Simulation summary

DD-RSH-CAM with spin-orbit coupling gives Li1 O2 Ta1 (R3m, No. 160) a computed minimum direct energy gap less the fundamental gap with the dielectric-dependent range-separated hybrid DD-RSH-CAM of 0.00 eV. r²SCAN+rVV10 predicts that Hg2 Te3 Zn1 (Cc, No. 9) has a ΔH_f of -0.3 eV per atom. DFT-r2SCAN gives Mg5SeS4 (C2/m) a rigidity modulus of 55 GPa and an elastic modulus (E) of 133 GPa. DFT-r2SCAN predicts that B2 Ca1 Ge1 O6 (R-3, No. 148) has a magnetic moment of 0.0 μ_B/atom. DFT-r2SCAN predicts that the (100) surface of Mg4Rh7As6 (Im-3m) has a surface energy γ of 1.4 J/m^2. DFT-r2SCAN gives Ba3 O5 Sc2 Te1 (P4/mmm, No. 123) a density ρ of 5.62 g/cm³, an energy relative to competing phases of -6 meV atom⁻¹ and an E_coh of 6.00 eV per atom. r²SCAN+rVV10 predicts that As1 K3 Se3 (P213, No. 198) has a bulk modulus B_0 of 17 GPa. DFT-r2SCAN predicts that a (11-21)-oriented surface of B1 Co6 Si2 (P-62m, No. 189) has a surface energy γ of 2.2 J/m^2. BEEF-vdW, on RPBE's structures gives a (001)-oriented surface of P2 Pd3 Sr1 (C2/m, No. 12) an E_ads(H) from BEEF-vdW of -0.15 eV. diffusion Monte Carlo on cohesion (with LDA's fixed nodes, against r²SCAN) gives anti-Ruddlesden-Popper Ba4Sb2O a ΔE_coh (DMC − DFT) of -0.15 eV per atom. DFT-r2SCAN predicts that B3 Mn1 V1 (Cmcm, No. 63) has a ΔH_f of -0.7 eV per atom. DFT-r2SCAN gives Mn2VGe (Fm-3m) a rigidity modulus of 46 GPa and an elastic modulus (E) of 122 GPa. revTPSS gives Mn1 Rh3 (Pm-3m, No. 221) a largest local moment of 3.13 μ_B, a μ_0M of 0.00 T, a magnitude of the spin polarisation P at the Fermi energy of 0.00 % and a ferromagnetic stabilization energy relative to the lowest competing magnetic order of -26 meV per magnetic atom. DFT-r2SCAN predicts that Np1 O4 Sm1 (R-3m, No. 166) has a density ρ of 9.50 g/cm³ and an energy relative to competing phases of -61 meV atom⁻¹. DFT-r2SCAN predicts that Mg2 O8 P2 Sr1 (P-3, No. 147) has a cell volume per atom of 14 A^3/atom. DFT-r2SCAN gives A-site-ordered perovskite NaCu3Ru4O12 a cell volume per atom of 10 A^3/atom. As measured, it has a volume of 10.16 Å³/atom (diffraction).